- β-ZnP2 (P21/c): HSE06 with spin-orbit coupling where it matters, averaged at 300 K mean hole mass in HSE06 0.45 mₑ; vs experiment: hole mass = 4.27 m_e (along a, exciton reflectivity and transmission spectra)
- BeHfN$_2$ (P3m1, no. 156): HSE06 with spin-orbit coupling where it matters, averaged at 300 K, over all directions mean hole mass in HSE06 0.57 mₑ
- Al$_2$Te$_3$ (Cc, no. 9), carriers: holes: HSE06 with spin-orbit coupling where it matters, averaged at 300 K, over all directions mean hole mass in HSE06 0.55 mₑ
- CaMg2AsP (P2/c), carriers: holes: HSE06 with spin-orbit coupling where it matters, averaged at 300 K, over all directions mean hole mass in HSE06 0.47 mₑ
- ZnAl$_2$Te$_4$ (I$\bar{4}$2m, no. 121), carriers: holes: HSE06 with spin-orbit coupling where it matters, averaged at 300 K, over all directions mean hole mass in HSE06 0.54 mₑ
- ZnAl$_2$As$_2$Te (Cmc2$_1$, no. 36), carriers: holes: HSE06 with spin-orbit coupling where it matters, averaged at 300 K, over all directions mean hole mass in HSE06 0.49 mₑ
- CaMgSbBr (P6$_3$mc, no. 186): HSE06 with spin-orbit coupling where it matters, averaged at 300 K, over all directions mean hole mass in HSE06 0.42 mₑ
- Ag$_2$ZnBe$_3$Al$_2$Te$_8$ (P1, no. 1): HSE06 with spin-orbit coupling where it matters, averaged at 300 K, over all directions mean hole mass in HSE06 0.50 mₑ
- wurtzite AlAs (P63mc): HSE06 with spin-orbit coupling where it matters, averaged at 300 K, over all directions mean hole mass in HSE06 0.65 mₑ
- Zn2Be2SeS3 (Pmn21), carriers: holes: HSE06 with spin-orbit coupling where it matters, averaged at 300 K, over all directions mean hole mass in HSE06 0.68 mₑ
- Al$_3$AsS$_3$ (P3m1, no. 156): HSE06 with spin-orbit coupling where it matters, averaged at 300 K, over all directions mean hole mass in HSE06 0.48 mₑ
- CdGa$_2$P$_4$H$_4$ (I$\bar{4}$, no. 82): HSE06 with spin-orbit coupling where it matters, averaged at 300 K, over all directions mean hole mass in HSE06 0.83 mₑ
- TmAgS$_2$ (Pnma, no. 62): HSE06 with spin-orbit coupling where it matters, averaged at 300 K, over all directions (remark: without spin-orbit coupling) mean hole mass in HSE06 0.76 mₑ
- PbI$_2$ (Pnnm, no. 58): HSE06 with spin-orbit coupling where it matters, averaged at 300 K, over all directions mean hole mass in HSE06 0.82 mₑ
- ordered Cd$_{0.25}$Zn$_{0.75}$BeSe$_2$ (P$\bar{4}$2m, no. 111), carriers: holes: HSE06 with spin-orbit coupling where it matters, averaged at 300 K, over all directions mean hole mass in HSE06 0.52 mₑ
- AlSiCN (Pmc2$_1$, no. 26), carriers: holes: HSE06 with spin-orbit coupling where it matters, averaged at 300 K mean hole mass in HSE06 0.84 mₑ
- Cu2CdSnSe2S2 (C2): HSE06 with spin-orbit coupling where it matters, averaged at 300 K, over all directions mean hole mass in HSE06 0.87 mₑ
- ordered Mg$_{0.5}$Cd$_{0.5}$BeTe$_2$ (Pc, no. 7), carriers: holes: HSE06 with spin-orbit coupling where it matters, averaged at 300 K, over all directions mean hole mass in HSE06 0.56 mₑ
- Mg$_3$TeSe$_2$ (Cmcm, no. 63), carriers: holes: HSE06 with spin-orbit coupling where it matters, averaged at 300 K, over all directions mean hole mass in HSE06 0.99 mₑ
- Mg$_2$ZnBeTe$_4$ (Pc, no. 7): HSE06 with spin-orbit coupling where it matters, averaged at 300 K, over all directions mean hole mass in HSE06 0.75 mₑ
- CuHg2AlTe4 (Pmn21): HSE06 with spin-orbit coupling where it matters, averaged at 300 K, over all directions mean hole mass in HSE06 0.39 mₑ
- Mg9Sb2AsN3 (P4/mmm): HSE06 with spin-orbit coupling where it matters, averaged at 300 K, over all directions mean hole mass in HSE06 0.37 mₑ
- rock-salt GaN (Fm$\bar{3}$m, no. 225): HSE06 with spin-orbit coupling where it matters, averaged at 300 K, over all directions mean hole mass in HSE06 0.60 mₑ; vs experiment: GaN (zincblende, wurtzite): hole mass = 0.6 m_e (300 K)
- ordered RbCd$_{0.5}$Zn$_{0.5}$HTe (P2$_1$/m, no. 11), carriers: holes: HSE06 with spin-orbit coupling where it matters, averaged at 300 K, over all directions mean hole mass in HSE06 0.80 mₑ